crystal & space group & case & functional & remark & result & measured \\
\hline
cubic ZnS & - & +3% biaxial strain in (001), no Poisson relaxation & DFT-LDA & - & harmonic mean of the directional hole effective masses 0.334 m_e; strain-induced change in total energy 16.30 meV atom⁻¹ & unstrained ZnS (zincblende, F-43m): hole mass = 0.59 m_e (300 K) \\
CsSn & Cmcm & - & DFT (PBEsol) & - & mean atomic volume 47.6 Å³/atom & CsSn (I41/acd): volume = 45.51 Å³/atom (295 K, diffraction) \\
Sr3Ga3Si2GeH3 & R3 & - & PET-OMAD-S (machine-learned potential) & - & vt (polycrystal) 2.822 km s⁻¹; ΘD (elastic) 353.0 K & - \\
SiTiN2 & P4/nmm & - & DFT (PBEsol) & - & density 4.927 g/cm³; mean nearest-neighbor separation 1.887 Å; a 2.897 Å; cell length c 8.349 Å; average distance from the Si site to its 6 nearest neighbors 1.986 Å & - \\
B2 MgTl & - & - & r2SCAN meta-GGA & - & mean atomic volume 24.0 Å³/atom & volume = 23.88 Å³/atom (diffraction) \\
ScGaN2 & P3m1 & - & DFT (PBEsol) & - & mean atomic volume 12.8 Å³/atom & - \\
vacancy-ordered double perovskite Rb2SnCl6 & - & external pressure of 2 GPa & r2SCAN meta-GGA & - & mean atomic volume 26.4 Å³/atom & Rb2SnCl6 (Fm-3m) at ambient pressure: volume = 28.94 Å³/atom (diffraction) \\
tungsten boride WB2 & R-3m & - & DFT (PBE) & - & average DOS within approximately ±0.2 eV of the Fermi level 0.301 states/eV per atom & - \\
potassium lanthanum sulfide KLaS2 & R-3m & (0001) in-plane biaxial strain of +3% & DFT-LDA & - & softest optical mode frequency at q = 0 (negative if unstable) 99.97 cm-1 & - \\
B2 RuGa & Pm-3m & - & r2SCAN meta-GGA & - & average DOS within approximately ±0.2 eV of the Fermi level 0.835 states/eV per atom; average vF 5.084 10⁵ m/s; ħω_p (directional average) 7.606 eV; ρ0λ averaged over transport directions 5.827 10⁻¹⁶ Ω m² & - \\
Ga2AlN3 & I-4m2 & on the lattice of In2AlN3 & DFT (PBEsol) & - & mean nearest-neighbor separation 2.055 Å; average distance from the Ga site to its 4 nearest neighbors 2.085 Å & - \\
antifluorite Li2Se & Fm-3m & +0.8% axial strain in the [001] direction & r2SCAN meta-GGA & - & mean atomic volume 18.0 Å³/atom & unstrained Li2Se (Fm-3m): volume = 18.05 Å³/atom (diffraction) \\
c-BAs & - & +1.5% axial strain in the [111] direction & DFT-LDA & - & harmonic mean of the directional hole effective masses 0.230 m_e & - \\
fcc Re & - & - & PET-OMAD-S (machine-learned potential) & - & mean atomic volume 14.6 Å³/atom & Re (P63/mmc): volume = 14.71 Å³/atom (diffraction) \\
ZnTe & F-43m & - & PBE+U & - & computed Eg^dir 1.323 eV & band gap = 2.26 eV (298 K) \\
Pt2Al3 & P-3m1 & -0.5% uniaxial strain along [0001] & r2SCAN meta-GGA & - & mean atomic volume 15.9 Å³/atom & - \\
2H-SnS2 & - & (0001) in-plane biaxial strain of +1% & PET-OMat-S+D3(BJ) (machine-learned potential) & - & mean atomic volume 22.7 Å³/atom & - \\
cesium nickel fluoride Cs2NiF6 & Fm-3m & - & DFT (PBEsol) & without LO-TO splitting & highest optical phonon frequency at Γ 628 cm-1 & - \\
Ag-Cu-Al compound AgCuAl2 & Fm-3m & - & WC & - & mean atomic volume 14.6 Å³/atom & - \\
magnesium zinc oxide MgZn2O3 & I4/mmm & - & AM05 & doubtful: it includes the strain energy of another functional's geometry & E_form -1.98 eV/atom & - \\
KCuTe & P4/nmm & - & DFT-LDA & - & mean atomic volume 25.0 Å³/atom & KCuTe (P63/mmc): volume = 28.57 Å³/atom (diffraction) \\
Sn4SbAs3 & Pm-3m & - & AM05 & doubtful: it includes the strain energy of another functional's geometry & E_form -0.04 eV/atom & - \\
γ-TiAl & - & - & DFT-LDA & doubtful: it includes the strain energy of another functional's geometry & mixing enthalpy (reference states: Al and Ti, both in space group Fm-3m) -450.4 meV atom⁻¹ & - \\
copper barium arsenide CuBaAs & P-6m2 & - & SevenNet-0 (machine-learned potential) & - & isotropic shear modulus μ (Hill approximation) 21.76 GPa; E_VRH 56.85 GPa; elastic constant C11 91.07 GPa; elastic constant C12 42.23 GPa; elastic constant C13 27.42 GPa; elastic constant C33 71.01 GPa & - \\
RuAl & P-6m2 & - & DFT (PBEsol) & - & softest optical mode frequency at q = 0 (negative if unstable) 232.8 cm-1; phonon contribution to the basal-plane electrical resistivity at 300 K 21.22 μΩ-cm; phonon-limited electrical resistivity ρc at 300 K 2.517 μΩ-cm; electron-phonon coupling parameter 0.343; average distance an electron travels between collisions at 300 K 11.63 nm & RuAl (Pm-3m): resistivity = 14.3 μΩ cm (polycrystal, 300 K, van der Pauw) \\
YAg2B2C & I4/mmm & fixed YNi2B2C cell & DFT (PBEsol) & - & mean nearest-neighbor separation 1.807 Å; average distance from the Ag site to its 4 nearest neighbors 2.130 Å & - \\
cassiterite (SnO2) & - & initial structure: rutile & HSE06 hybrid DFT & - & computed energy band gap 2.73 eV & band gap = 3.6 eV (tetragonal) \\
CsCl-type IrAl & - & (001) in-plane biaxial strain of -0.5% & PET-OMat-S (machine-learned potential) & - & softest optical mode frequency at q = 0 (negative if unstable) 281.2 cm-1 & - \\
GeSi3 & P3m1 & - & DFT (PBEsol) & - & computed energy band gap 0.24 eV & - \\
NaRhO2 & R-3m & on the lattice of NaCoO2 & DFT (PBE) & - & computed Eg^dir 1.594 eV & unstrained NaRhO2 (R-3m): band gap = 1.8 eV (298 K, UV-vis diffuse reflectance) \\
La4Sb3P & Pm-3m & - & PET-OMAD-S (machine-learned potential) & - & highest zone-center phonon frequency of the computed cell 126.6 cm-1; ΔH_mix relative to LaP (Fm-3m) and LaSb (Fm-3m) 61.75 meV atom⁻¹ & - \\
zirconium ruthenium platinum silicide ZrRuPtSi2 & I-4m2 & fixed ZrRuNiSi2 cell & LAK & - & average DOS within approximately ±0.2 eV of the Fermi level 0.317 states/eV per atom & - \\